DFT results

FIrS, sheet by r2SCAN+rVV10 (remark: doubtful) → CBM depth below vacuum 3.8 eV
S4TeZr, Se_S (next to 2 Te and 1 Zr) in a sheet, 1 in 48 by DFT (PBEsol) → CBM depth below vacuum 4.8 eV
CaSb2F12, sheet by HSE06 hybrid DFT → CBM depth below vacuum 5.0 eV
BaPZn, (010) film, about 12 Å thick (on the ordered crystal's own axes), with Cd for the outermost Zn by DFT (PBEsol) → CBM depth below vacuum 2.9 eV
CaSn2Te3, (001) film, about 13 Å thick ({110} on the underlying cubic axes), with S for the outermost Te by DFT (PBEsol) → CBM depth below vacuum 4.3 eV
Al2GaP2Sb [I-4m2, No. 119], (100)-oriented surface, 8.0 Å film by r2SCAN meta-GGA → CBM depth below vacuum 4.1 eV
F6NiPb [R-3, No. 148], (10-10)-oriented surface, 4.5 Å film by DFT (PBEsol) → CBM depth below vacuum 6.8 eV
ordered Ba0.5Ca1.5Ge [Pmc21, No. 26], (110)-oriented surface, 8.6 Å film by HSE06 hybrid DFT → CBM depth below vacuum 2.1 eV
RbSnCl3 [Amm2], (010) surface, 7.6 Å film by MS0 (remark: doubtful: the cells may differ in a second way, such as a distortion that only some of them made, so their differences needn't come from the stated change) → CBM depth below vacuum 2.6 eV
Hf3Se8Sn [P2/m, No. 10], sheet, 2 layers by HSE06+D3 → CBM depth below vacuum 5.7 eV
Cs2MnO4Rb [Imm2, No. 44], (100)-oriented surface, 6.3 Å film by r2SCAN meta-GGA → CBM depth below vacuum 1.4 eV
BaF6Sn [Fm-3m, No. 225], (001)-oriented surface, 4.5 Å film by DFT-LDA → CBM depth below vacuum 3.2 eV
Ba6PtS5 [C2/m, No. 12], (010)-oriented surface, 13.4 Å film by rev-vdW-DF2 → CBM depth below vacuum 2.4 eV
As2AuCs5 [R-3m, No. 166], (11-20)-oriented surface, 12.3 Å film by r2SCAN meta-GGA → CBM depth below vacuum 1.3 eV
Ca2MnBr6, sheet by HISS → CBM depth below vacuum 2.6 eV
LiLuTe2 [R-3m, No. 166], (11-20)-oriented surface, 10.5 Å film by DFT-LDA → CBM depth below vacuum 4.0 eV
KInSbH [R3m], (11-20) surface, 9.1 Å film by r2SCAN meta-GGA → CBM depth below vacuum 2.7 eV
In5PAs3Sb [Imm2], (010) surface, 8.7 Å film by DFT (PBEsol) → CBM depth below vacuum 4.0 eV
AlCuSe2 [P42/m, No. 84], (101)-oriented surface, 16.7 Å film by r2SCAN meta-GGA → CBM depth below vacuum 3.5 eV
Br6Cu2Sn, Sn_Cu× in a sheet, 36-atom cell by HISS → CBM depth below vacuum 5.4 eV
AgCs2I6La, (10-10) film, about 7 Å thick, with Br for the outermost I by DFT (PBEsol) → CBM depth below vacuum 2.3 eV
ilmenite-type O3SiZn [R-3, No. 148], (11-20)-oriented surface, 4.8 Å film by DFT-LDA → CBM depth below vacuum 4.5 eV
YI3, sheet by HSE06 hybrid DFT → CBM depth below vacuum 3.1 eV
Cl6Fr2Ni [Fm-3m, No. 225], (110)-oriented surface, 3.6 Å film by DFT (PBEsol) → CBM depth below vacuum 5.4 eV
Cl3LiZn, V_Cl× (4-fold site) in a sheet, 40-atom cell by HSE06 hybrid DFT (remark: doubtful) → CBM depth below vacuum 3.5 eV
CdTe [Pmmn, No. 59], (100)-oriented surface, 11.5 Å film by HSE06 hybrid DFT → CBM depth below vacuum 3.8 eV [measured: CdTe (F-43m): electron affinity 4.28 eV (p-type)]
La2MgO6Si [I4/m, No. 87], (100)-oriented surface, 5.4 Å film by PBEsol+D3(BJ) → CBM depth below vacuum 1.7 eV
ordered Cd0.25Hg0.75Te [R3m, No. 160], (11-20)-oriented surface, 4.6 Å film by DFT (PBEsol) → CBM depth below vacuum 3.6 eV
ordered Ga0.2Al0.8Sb [I-4m2, No. 119], (100)-oriented surface, 6.5 Å film by TASK → CBM depth below vacuum 4.5 eV
HgNaSe [C2/m, No. 12], (010)-oriented surface, 13.4 Å film by DFT (PBEsol) → CBM depth below vacuum 3.4 eV
GeSe [R-3m, No. 166], sheet, 1 layer by DFT-LDA (remark: doubtful) → CBM depth below vacuum 3.5 eV [measured: GeSe (Pnma): electron affinity 4.27 eV (ionisation energy less the band gap)]
Ba2SrS3 [P-3m1], (10-10) surface, 3.8 Å film by r2SCAN meta-GGA → CBM depth below vacuum 1.7 eV